First-principles data

1. BPH4 (Amm2): HSE06 calculated E$_g$^dir 6.00 eV
2. rock-salt copper(I) chloride: HSE06 calculated E$_g$^dir 4.23 eV; vs experimental value: CuCl (F-43m): band gap = 3.42 eV (single crystal, direct)
3. K$_2$LiGaBi$_2$ (Ibam): HSE06 calculated E$_g$^dir 0.65 eV
4. tellurium dioxide (TeO$_2$) (P2$_1$2$_1$2$_1$): HSE06 calculated E$_g$^dir 4.44 eV, calculated E$_g$^SOC 4.13 eV; vs experimental value: TeO2 (alpha-TeO2 (paratellurite), P41212): smallest direct gap = 3.79 eV (powder, diffuse reflectance spectroscopy); TeO2 (α, P41212): optical gap = 3.75 eV
5. Cs$_2$HgO$_2$ (I4/mmm): HSE06 calculated E$_g$^dir 3.64 eV
6. RbClF2 (P4/mmm): HSE06 calculated E$_g$^dir 4.60 eV
7. ScBrO$_2$ (R$\bar{3}$m): r²SCAN calculated E$_g$^dir 1.42 eV
8. GeSiO4 (I-4): r²SCAN calculated E$_g$^dir 5.65 eV
9. KLiTe (P4/nmm): HSE06 calculated E$_g$^dir 3.28 eV
10. RbAgAu$_2$Te$_2$ (C2/m): HSE06 calculated E$_g$^dir 2.34 eV
11. Cs2(NO3)Cl (Cm): HSE06 calculated E$_g$^dir 5.38 eV
12. Na$_2$VBr$_2$Cl$_2$ (Cmmm): r2SCAN+U+rVV10 calculated E$_g$^dir 3.28 eV